First-principles data

Formula	Space group	Case	Method	Remark	Result	measured
orthorhombic CrRuP	Pnma	at p = 2.5 GPa	DFT-r2SCAN	-	magnetic moment per atom 0.0 μB per atom	-
triclinic C6H4ClNO2	P1	-	HSE06+D3(BJ)	-	calculated min. direct gap 4.633 eV	-
CaMgO2	Pmmn	-	optB88-vdW	-	formation enthalpy -3.2 eV per atom	-
Zr2FeSi2	C2/m	-0.5% uniaxial strain along [001]	DFT-PBEsol	-	cell volume per atom 16 Å³/atom	-
orthorhombic SnGe3Se3Te	Amm2	-	TASK	doubtful	hole eff. mass (directional harmonic avg.) 0.114 mₑ	-
rhombohedral copper aluminum telluride	R3m	-	DFT-PBEsol	-	formation enthalpy -0.2 eV per atom	-
hexagonal Na6CdS4	P63mc	-	DFT-PBEsol	-	cell volume per atom 23 Å³/atom	-
rhombohedral cadmium metagermanate	R-3c	at p = 20 GPa	rSCAN	-	cell volume per atom 10 Å³/atom	CdGeO3 (C2/c) at ambient pressure: volume = 13.41 Å³/atom (diffraction)
cubic WRh3	Pm-3m	-	LAK	-	density of electronic states g(E) within roughly 0.2 eV on either side of the Fermi level 0.699 states/eV per atom; mean carrier speed at the Fermi energy 3.969 10⁵ m/s	-
monoclinic Lu2SSe2	C2/m	C2/m ordered phase	SevenNet-l3i5 (machine-learned potential)	-	cell volume per atom 27 Å³/atom	-
rhombohedral In2Al3N3P2	R3m	+1.5% strain applied along the [0001] axis	PET-OMAD-S (machine-learned potential)	-	cell volume per atom 16 Å³/atom	-
orthorhombic perovskite yttrium orthoscandate	-	uniaxially strained by -3% along [001], zero transverse strain	DFT-HSE06	-	lowest photon energy hν with α ≥ 10 μm⁻¹ 6.727 eV; R(589 nm) 11.28 %; index of refraction at 589 nm 2.011; extinction coefficient at 589 nm 0.000; index of refraction at 193 nm 2.620; extinction coefficient at 193 nm 0.004	-